Ga3Ta2 (No. 83)
functional: PW91
average DOS within approximately ±0.2 eV of the Fermi level: 0.472 states/eV per atom

wüstite (ferrous oxide), (001) in-plane biaxial strain of +0.5%
functional: PW91
average DOS within approximately ±0.2 eV of the Fermi level: 0.624 states/eV per atom
mean Fermi velocity ⟨vF⟩: 3.225 10⁵ m/s
degree of spin polarisation around EF: -99.90 %
max. atomic spin moment ms: 3.642 Bohr magnetons
experimental value: FeO (Fm-3m): ordered moment 4.03 μB (for Fe, for the composition Fe₀.₉₉O, at 8 K, by neutron diffraction, on a powder)